{"formula": "Ca3As2O8", "sg": "R-3m", "xc": "r2SCAN meta-GGA", "formation energy [eV per atom]": -2.5, "expt.": "Ca3As2O8 (R3c): formation enthalpy = -3330.5 kJ/mol (298 K)"}
{"formula": "MgS2", "sg": "R-3m", "xc": "vdW-DF-cx", "remark": "doubtful: it includes the strain energy of another functional's geometry", "formation energy [eV per atom]": -1.0}
{"formula": "wurtzite ZnTe", "sg": "P63mc", "xc": "r2SCAN meta-GGA", "remark": "doubtful: it includes the strain energy of another functional's geometry", "formation energy [eV per atom]": -0.6, "expt.": "ZnTe (zincblende (B3), F-43m): formation enthalpy = -120 kJ/mol (298 K)"}
{"formula": "CuSnAs2", "sg": "I-42d", "xc": "MACE-MPA-0 (machine-learned potential)", "formation energy [eV per atom]": 0.0}
{"formula": "TaW3S8", "sg": "Cm", "xc": "PBE+D3(BJ)", "formation energy [eV per atom]": -1.0}
{"formula": "Ge4InBiSb2Te10", "sg": "Pm", "xc": "MACE-MPA-0 (machine-learned potential)", "formation energy [eV per atom]": -0.1}
{"formula": "B2 HfCo", "sg": "Pm-3m", "xc": "PET-OMat-S (machine-learned potential)", "formation energy [eV per atom]": -0.4, "expt.": "formation enthalpy = -95 kJ/mol (experimental value quoted from Guo and Kleppa)"}
{"formula": "LaCe2Ir9", "sg": "R3m", "xc": "SCAN", "remark": "doubtful: it includes the strain energy of another functional's geometry", "formation energy [eV per atom]": -0.6}
{"formula": "ordered PdGe0.5Si0.5", "sg": "Pmc21", "xc": "r2SCAN meta-GGA", "remark": "doubtful: it includes the strain energy of another functional's geometry", "formation energy [eV per atom]": -0.4}
{"formula": "In2Ga2AlAs5", "sg": "Cm", "xc": "DFT (PBEsol)", "formation energy [eV per atom]": -0.3}
{"formula": "Sr2ZrTiO6", "sg": "I4/m", "xc": "r2SCAN+D3(BJ)", "formation energy [eV per atom]": -3.6}
{"formula": "ZnCdAl4O8", "sg": "Amm2", "xc": "DFT (PBEsol)", "formation energy [eV per atom]": -2.5}